Calculated properties

Within rev-vdW-DF2, cubic Li1 Mg1 Pd2 [Fm3̄m] is found to have a computed band gap of 0.0 eV.
anhydrite (calcium sulfate) (under uniaxial strain of +1.6% in the [100] direction) was studied in HSE06@PBE, where its computed band gap equals 8.1 eV.
rhombohedral Co1 Ni2 Ru1 Si8 [R3m] was studied in r²SCAN, where its density of states within about 0.4 eV of the Fermi level equals 0.246 states/eV per atom.
monoclinic Nb2 O9 Pb3 Zr1 [Pm] was studied in DFT-LDA, where its volume equals 13 Å³/atom.
monoclinic lithium tetraiodoaluminate (LiAlI₄) [P2₁/m] was studied in PET-OMat-S+D3(BJ) (machine-learned potential), where its volume equals 37 Å³/atom.
Within DFT-LDA, In5GaP6 [Pm] (-4.5% uniaxial strain along [010]) is found to have a computed band gap of 0.4 eV.
A freestanding sheet of Mo3 Se8 Sn1 was studied in PET-MAD-S 1.6 (machine-learned potential) (remark: doubtful: it includes the strain energy of another functional's geometry), where its formation energy equals -0.4 eV/atom.
Within PBE0, Pb4HgS5 [I-4m2] is found to have a computed band gap of 2.2 eV.
Within MACE-MPA-0 (machine-learned potential), hexagonal In2 La1 O6 Sc1 [P6̄m2] is found to have a bulk modulus of 122 GPa.
Measurements on As2 Ge2 Te5 (P-3m1) find a = 4.084, c = 17.01 Å (trigonal) and a density of 6.3 g/cm³ (trigonal, X-ray density). Within rev-vdW-DF2, trigonal As2 Ge2 Te5 [P3̄m1] is found to have a lattice constant a of 4.153 Å, a lattice constant c of 16.64 Å, a density of 6.235 g/cm³, a mean distance to the nearest neighbour of 2.916 Å, a shortest distance from As to its first shell of neighbours of 2.860 Å and a longest distance from As to its first shell of neighbours of 3.032 Å.
Within GGA-PBEsol, rhombohedral ordered AlP₀.₅As₀.₅ [R3m] (shear strain of +1.2% between the [0001] and [11̄00] directions) (remark: without LO-TO splitting) is found to have a highest zone-center phonon frequency of 416 cm-1.
In5GaAs6 [P-4m2] (at 1.5 GPa) was studied in DFT-LDA, where its volume equals 26 Å³/atom.
Within GGA-PBE, trigonal Hg1 Mg1 Te3 Zn1 [P3m1] (biaxially strained by -3% in the (0001) plane) is found to have a lattice constant a of 4.419 Å, a lattice constant c of 11.44 Å, a density of 5.775 g/cm³, a mean distance to the nearest neighbour of 2.740 Å, a shortest distance from Mg to its first shell of neighbours of 2.763 Å and a longest distance from Mg to its first shell of neighbours of 2.810 Å.
As measured, GaN (P63mc) has a volume of 11.52 Å³/atom (diffraction). Within GFN1-xTB (tight binding), zincblende gallium nitride is found to have a volume of 13 Å³/atom.
In experiments on unstrained ZnTe (zincblende, F-43m), the hole mass is 0.65 m_e (300 K). zinc telluride (ZnTe) (biaxially strained by +1.2% in the (001) plane) was studied in r²SCAN, where its hole mass (harmonic mean over directions) equals 0.225 m_e, its energy relative to the unstrained cell equals 1.711 meV/atom and its mean in-plane stress, positive in tension equals 0.805 GPa.
Within EAM (force field), NiAu [C2/m] (-3% biaxial strain in the (100) plane, other dimensions held) is found to have an energy relative to the unstrained cell of 28.90 meV/atom and a mean in-plane stress, positive in tension of -12.05 GPa.
Within GGA-PBE, V2CP [P4/mmm] is found to have a density of states within about 0.2 eV of the Fermi level of 0.799 states/eV per atom and a mean Fermi velocity of 3.987 10⁵ m/s.
Experimentally, Au (Fm-3m) has a bulk modulus of 166 GPa (298 K). Au [Fm-3m] was studied in r²SCAN, where its bulk modulus equals 155 GPa.
Cs2SBrF6 [Fm-3m] was studied in r²SCAN, where its volume equals 21 Å³/atom.
When MgH2 (P42/mnm) is measured, the volume is 10.27 Å³/atom (diffraction). gamma-magnesium hydride was studied in vdW-DF-cx, where its volume equals 10 Å³/atom.
Within PET-MAD-S 1.6 (machine-learned potential), monoclinic ordered W₀.₅Mo₀.₅P₁.₅As₀.₅ [Cm] is found to have a volume of 15 Å³/atom.
Within HSE06+D3(BJ)-ATM, monoclinic Al1 N7 Y6 [C2/m] is found to have a computed band gap of 1.3 eV.
Within GGA-PBE, trigonal C3 Ta1 Ti1 V1 [P3m1] is found to have a density of states at the Fermi level of 0.327 states/eV per atom.
monoclinic C3 Ge5 [Pm] was studied in r²SCAN, where its formation energy equals 0.5 eV/atom.
LiSbOTe [R3m] was studied in SevenNet-l3i5 (machine-learned potential), where its lowest optical phonon at the zone centre (negative if imaginary) equals -149.2 cm⁻¹.
In experiments on InNbO4 (P2/c), the volume is 11.96 Å³/atom (diffraction). InNbO4 [Imm2] was studied in GGA-PBE, where its volume equals 21 Å³/atom.
IrCoAl2 [P4/mmm] was studied in GGA-PBE, where its density of states within about 0.2 eV of the Fermi level equals 0.250 states/eV per atom, its mean Fermi velocity equals 4.981 10⁵ m/s, its spin polarisation near the Fermi level equals 32.35 % and its largest spin moment on one atom equals 0.377 μB.
trigonal gallium tantalate (GaTaO₄) [P3₁21] was studied in MACE-MPA-0 (machine-learned potential), where its elastic constant C44 equals 9.24 GPa, its Poisson's ratio (Hill average) equals 0.217, its longitudinal speed of sound in a polycrystal equals 2.378 km/s, its transverse speed of sound in a polycrystal equals 1.430 km/s and its elastic Debye temperature equals 178.8 K.
Within GGA-PBEsol, orthorhombic Al6 Co2 Rh1 Ru3 [Cmmm] is found to have a formation energy of -0.7 eV/atom.
Within PET-OMAD-S (machine-learned potential), Si7Ge [Cm] is found to have a volume of 20 Å³/atom.
Within r²SCAN, cubic sodium orthoantimonate (Na₃SbO₄) [P4̄3n] (+2% biaxial strain in (111), no Poisson relaxation) is found to have a mean distance to the nearest neighbour of 2.072 Å, a shortest distance from Sb to its first shell of neighbours of 1.895 Å and a longest distance from Sb to its first shell of neighbours of 1.897 Å.
Within PET-OMAD-S (machine-learned potential), Cd2MgS2Se [Imm2] is found to have a formation energy of -0.8 eV/atom.